At the r2SCAN level, a two-dimensional structure of Hf2Zr3S10 (C2/m, monoclinic) (2-layer-thick film) (remark: doubtful: differences from other cells or methods may come from unequal k-meshes, smearings or other settings) shows an orientationally averaged effective hole mass (harmonic average) of 0.281 m0. According to PET-OMat-S+D3(BJ) (machine-learned potential), a neutral Ge-on-Si antisite (Ge_Si) (site 3 of 4) in GeSi2N4 (Pm, monoclinic) (28-atom cell, chemical potentials of the pure elements) has a formation energy of 2.38 eV. According to PBEsol, Nb replacing Ti (Nb_Ti) in titanium monoboride (TiB) (Pnma, orthorhombic) (1 out of 16) has an electronic density of states near the Fermi level (within about 0.4 eV) of 0.510 states/eV per atom. According to PBEsol, Ga3P2As (Imm2, orthorhombic) has an a of 3.896 Å, a unit cell dimension b of 11.69 Å, a lattice parameter c of 5.508 Å, a density of 4.584 g cm⁻³, a mean nearest-neighbour distance of 2.367 Å and a shortest interatomic contact of 2.355 Å. At the PBE level, the (110) surface plane of FeCo3 (P4/mmm, tetragonal) (5.3 Å thick film) shows an E_surf of 2.46 J/m². Experiment gives BP (F-43m) a volume of 11.68 Å³/atom (diffraction). At the PBE level, zincblende boron phosphide (F-43m, cubic) shows an atomic volume of 11.7 Å³/atom. At the PBEsol level, the (110) surface plane of Fe2CoNi2 (I4mm, tetragonal) (3.5 Å thick film) shows an electronic density of states near the Fermi level (within about 0.2 eV) of 1.157 states/eV per atom, a spin polarization ratio near the Fermi energy of -70.97 % and a largest atomic spin magnetic moment of 2.888 μ_B. According to LDA, a sheet of H4CdZnO4 (P2/m) (1 layer) (remark: doubtful: it includes the strain energy of another functional's geometry) has an E_f of -1.28 eV atom⁻¹. According to LAK, Sb replacing Si (Sb_Si) in stishovite (silica) (1 out of 8) (remark: doubtful: it includes the strain energy of another functional's geometry) has an energy of substitution of 7.85 eV. At the PBE level, O replacing H (O_H) in BaGa2H2 (P-3m1, trigonal) (1 out of 12) shows an electronic density of states near the Fermi level (within about 0.4 eV) of 0.103 states/eV per atom. As measured, Si (Fd-3m) has a vacancy formation energy of 3.6 eV (EPR). At the SevenNet-l3i5 (machine-learned potential) level, a neutral single vacancy (V_Si) in silicon-I (32-atom cell, chemical potentials of the pure elements) shows a formation energy of 2.21 eV. Experiment gives bulk GeTe (R3m) an optical gap of 0.8 eV (crystalline, approximate absorption edge, probably Burstein-shifted above the true gap). According to PBEsol, the (11-20) surface plane of rhombohedral germanium telluride (4.2 Å thick film) has a theoretical bandgap of 0.37 eV. At the PBEsol level, LaY5Nb2O14 (C2/m, monoclinic) shows a density of 5.734 g cm⁻³, a mean nearest-neighbour distance of 2.083 Å, an a of 7.308 Å, a unit cell dimension b of 10.52 Å, a lattice parameter c of 7.485 Å and a β (conventional cell) of 90.06 degrees. At the PBEsol level, the (111) surface plane of L12 FeNi3 (8.1 Å thick film) shows an electron work function of 5.18 eV. According to GFN1-xTB (tight binding), InGaAl2P3As (Pmm2, orthorhombic) has a bulk elastic modulus of 69 GPa. At the r2SCAN level, the (11-20) surface plane of sodium yttrium chloride (Na3YCl6) (R-3, rhombohedral) (10.5 Å thick film) shows a theoretical lowest direct bandgap of 5.032 eV. According to PBEsol, the (11-20) surface plane of GeSb2Se4 (R-3m, rhombohedral) (9.6 Å thick film) (remark: doubtful: the cell's symmetry or starting geometry may have kept it from a lower structure) has a theoretical bandgap of 0.00 eV. At the LDA level, a two-dimensional structure of 1T-hafnium diselenide (P-3m1, trigonal) (2-layer-thick film) shows a CBM depth below vacuum of 5.32 eV. At the PBEsol level, a neutral P vacancy in In3GaPSb3 (Amm2) (32-atom cell, from the pure elements) shows a formation energy of 2.04 eV. At the PBEsol+D3(BJ) level, the (001) surface plane of AuBe (P2_13, cubic) (11.6 Å thick film) shows an electronic density of states near the Fermi level (within about 0.2 eV) of 0.197 states/eV per atom. At the PBE level, the (0001) surface plane of corundum-type gallium(III) oxide (9.0 Å thick film) shows an IP of 6.85 eV. According to PBE+D3(BJ), S substituting for Br in AuBr (Fddd) (under +2% of biaxial strain in the (110) plane, 6.25% S) has a total magnetic moment per cell of 1 μ_B and a largest atomic spin magnetic moment of 0.378 μ_B. At the MACE-MPA-0 (machine-learned potential) level, Ga5As3Sb2 (R3m, rhombohedral) shows an atomic volume of 26.1 Å³/atom. According to PBEsol, a neutral Te-on-S antisite (Te_S) (site 3 of 3) in a sheet of Hf2Te3S3 (+1% in-plane biaxial strain, 32-atom supercell) has a vertical distance between the top and bottom atoms of 6.398 Å, an average outward displacement of the defect's nearest neighbors of 0.119 Å and a maximum atomic displacement in the host lattice of 0.273 Å.